Calculated properties

- monoclinic magnesium ferrite (P2/m, no. 10): HSE06 calculated widest DOS gap near the Fermi level EF 4.176 eV, calculated E_LUMO − E_HOMO 4.176 eV, highest spin moment of any atom 3.803 Bohr magnetons; vs expt.: MgFe2O4 (spinel, Fd-3m): ordered moment = 3.89 μB (for Fe, Fe3+ on tetrahedral A site, 14 mol% Mg on A sites, neutron diffraction)
- Ruddlesden–Popper Sr3Ti2O7, substitutional barium on the strontium site (12-fold site), site fraction 1/6: HSE06 calculated widest DOS gap near the Fermi level EF 3.377 eV, calculated E_LUMO − E_HOMO 3.377 eV; vs expt.: undoped Sr3Ti2O7 (layered perovskite, I4/mmm): band gap = 3.2 eV
- SrNb2O6 (C2/m): HSE06 calculated widest DOS gap near the Fermi level EF 5.200 eV, calculated E_LUMO − E_HOMO 5.200 eV; vs expt.: SrNb2O6 (P21/c): band gap = 4.18 eV (powder, UV-vis diffuse reflectance absorption edge)
- monoclinic InSeO3F (P21/m, no. 11), substitutional phosphorus on the oxygen site (2-fold site), site fraction 1/12: MS0 calculated widest DOS gap near the Fermi level EF 1.411 eV, calculated E_LUMO − E_HOMO 1.411 eV
- zinc aluminate spinel, substitutional tellurium on the zinc site, site fraction 1/8: HSE06 calculated widest DOS gap near the Fermi level EF 2.885 eV, calculated E_LUMO − E_HOMO 2.885 eV
- rhombohedral MgZn6Se5Te2 (R3m, no. 160), substitutional antimony on the zinc site (site 2 of 6), site fraction 1/18: r2SCAN calculated widest DOS gap near the Fermi level EF 0.640 eV, calculated E_LUMO − E_HOMO 0.000 eV
- Hf3SiO8 (P-43m), neutral O vacancy (4-fold site), 48-atom cell: optB88-vdW calculated widest DOS gap near the Fermi level EF 2.366 eV, calculated E_LUMO − E_HOMO 2.366 eV
- monoclinic Ti3GeO8 (P2, no. 3), neutral vacant titanium site (site 1 of 3), 24-atom simulation cell: rMS-RPBEl (remark: doubtful) calculated widest DOS gap near the Fermi level EF 1.593 eV
- rock-salt MgSe (Fm-3m), Ni substituting for Mg, 1 in 27: PBEsol+SOC (remark: doubtful) calculated widest DOS gap near the Fermi level EF 0.557 eV; vs expt.: undoped MgSe (zinc blende, F-43m): band gap = 4.05 eV (300 K)
- cubic NaMgIrH6 (F-43m, no. 216): HSE06 calculated widest DOS gap near the Fermi level EF 4.667 eV, calculated E_LUMO − E_HOMO 4.667 eV
- Pb4SnS4Se (Cm): HSE06 calculated widest DOS gap near the Fermi level EF 0.632 eV, calculated E_LUMO − E_HOMO 0.632 eV
- zinc-blende SiGe, substitutional zinc on the silicon site, site fraction 1/27: HSE03 calculated widest DOS gap near the Fermi level EF 0.491 eV, highest spin moment of any atom 0.132 Bohr magnetons; vs expt.: Si0.5Ge0.5 (alloy, amorphous): optical gap = 1.45 eV (film, hydrogenated a-Si,Ge:H, about 50 at.% Ge, glow discharge, Tauc plot)